formula & space group & system & experiment & functional & remark & result \\
\hline
ordered Sn₀.₂Si₀.₈ & I4̄m2 & Ga on the Si site (GaSi) (site 5 of 5), 1-in-40 replacement & - & MS-PBEl & - & theoretical width of the largest electronic gap close to E_F 0.532 eV; theoretical E_gap (HOMO-LUMO) 0.000 eV \\
Cd3Zn4Se7 & R3 & neutral O interstitial, 28-atom cell & - & r2SCAN & - & theoretical width of the largest electronic gap close to E_F 1.464 eV; theoretical E_gap (HOMO-LUMO) 1.464 eV \\
KVS₂O₈ & R3̄ & neutral S interstitial (Sᵢ), 36 atoms/cell & - & r²SCANh & doubtful & theoretical width of the largest electronic gap close to E_F 1.280 eV \\
LiMgInO₃ & Imm2 & N on the O site (NO) (site 3 of 3), 1-in-15 replacement & - & B3PW91 & - & theoretical width of the largest electronic gap close to E_F 2.708 eV; theoretical E_gap (HOMO-LUMO) 2.708 eV; net μ_spin per cell 1 μ_B; largest on-site spin moment 0.562 μ_B \\
Al6P3AsSb2 & Pm & - & - & HSE06 & - & theoretical width of the largest electronic gap close to E_F 1.375 eV; theoretical E_gap (HOMO-LUMO) 1.375 eV \\
In2Al3P5 & C2 & Ge substituting for In, 1 in 6 & - & r²SCAN+D3(BJ) & - & theoretical width of the largest electronic gap close to E_F 1.632 eV; theoretical E_gap (HOMO-LUMO) 0.104 eV \\
Na₃LaCl₆ & R3̄ & - & - & HSE06 & - & theoretical width of the largest electronic gap close to E_F 6.755 eV; theoretical E_gap (HOMO-LUMO) 6.755 eV \\
PtSiSb & Pbca & - & - & r2SCAN & - & theoretical width of the largest electronic gap close to E_F 0.245 eV; theoretical E_gap (HOMO-LUMO) 0.245 eV \\
Al₃BP₂As₂ & Pmm2 & Se on the P site (SeP) (next to 4 Al), 1-in-18 replacement & - & HSE06 & - & theoretical width of the largest electronic gap close to E_F 1.342 eV; theoretical E_gap (HOMO-LUMO) 0.000 eV \\
NaAuS2O8 & P21/c & - & - & HSEsol & doubtful & theoretical width of the largest electronic gap close to E_F 3.418 eV \\
ZrPbO₄ & C2/c & H on the O site (HO), 1-in-16 replacement & - & r2SCAN & - & theoretical width of the largest electronic gap close to E_F 1.298 eV; theoretical E_gap (HOMO-LUMO) 0.000 eV \\
K₃CuC₄N₄ & R3c & Si on the C site (SiC) (2-fold site), 1-in-8 replacement & - & evGW0@r²SCAN & - & theoretical width of the largest electronic gap close to E_F 5.952 eV; theoretical E_gap (HOMO-LUMO) 5.952 eV \\
keatite (silica) & - & neutral vacancy on the O sublattice (VO) (site 1 of 3), 36 atoms/cell & undoped SiO2 (amorphous): band gap = 8.9 eV (approximate) & HISS & - & theoretical width of the largest electronic gap close to E_F 7.637 eV; theoretical E_gap (HOMO-LUMO) 7.637 eV \\
CsGaBiH & P3m1 & neutral vacancy on the Cs sublattice (VCs), 36 atoms/cell & - & HSE06 & - & theoretical width of the largest electronic gap close to E_F 0.274 eV; theoretical E_gap (HOMO-LUMO) 0.000 eV \\
BaPbTi₂O₆ & Amm2 & - & - & ωB97X & - & theoretical width of the largest electronic gap close to E_F 7.856 eV; theoretical E_gap (HOMO-LUMO) 7.856 eV \\
orthorhombic strontium stannate & Pnma & Ag on the Sr site (AgSr), 1-in-8 replacement & undoped SrSnO3 (Pnma): band gap = 3.93 eV & r²SCANh & - & theoretical width of the largest electronic gap close to E_F 2.108 eV; theoretical E_gap (HOMO-LUMO) 1.103 eV; net μ_spin per cell 1 μ_B; largest on-site spin moment 0.394 μ_B \\
GaAl4BP6 & P1 & Cd substituting for Al (site 2 of 4), 1 in 8 & - & MS-B86bl & - & theoretical width of the largest electronic gap close to E_F 1.182 eV; theoretical E_gap (HOMO-LUMO) 0.000 eV \\
CsMg₄PAs₂ & P4/mmm & neutral P interstitial (Pᵢ), 32 atoms/cell & - & SCAN+rVV10 & - & theoretical width of the largest electronic gap close to E_F 1.106 eV; theoretical E_gap (HOMO-LUMO) 0.000 eV \\
trirutile Ta₂VO₆ & - & Sn on the vanadium site (Sn_V), 1-in-4 replacement & - & r²SCAN+rVV10 & not the ground state & theoretical width of the largest electronic gap close to E_F 0.409 eV; theoretical E_gap (HOMO-LUMO) 0.409 eV \\
ZrSnSe4 & Cmc21 & Hf substituting for Zr, 1 in 6 & - & rVV10 & - & theoretical width of the largest electronic gap close to E_F 0.387 eV; theoretical E_gap (HOMO-LUMO) 0.387 eV \\
CdZn5S6 & Cm & neutral Zn-on-Cd antisite, 48-atom cell & - & HSE06 & - & theoretical width of the largest electronic gap close to E_F 3.050 eV; theoretical E_gap (HOMO-LUMO) 3.050 eV \\
rhombohedral perovskite lanthanum aluminate & - & K on the La site (KLa), 1-in-8 replacement & undoped LaAlO3 (R-3c): band gap = 5.6 eV (single crystal, optical measurement) & HSE06 & - & theoretical width of the largest electronic gap close to E_F 5.279 eV; theoretical E_gap (HOMO-LUMO) 0.000 eV \\
K2S2O5 & P21/m & - & - & r²SCAN+D4 & - & theoretical width of the largest electronic gap close to E_F 3.794 eV; theoretical E_gap (HOMO-LUMO) 3.794 eV \\
SrZn₂F₆ & C2/m & - & - & HSE06 & - & theoretical width of the largest electronic gap close to E_F 6.853 eV; theoretical E_gap (HOMO-LUMO) 6.853 eV \\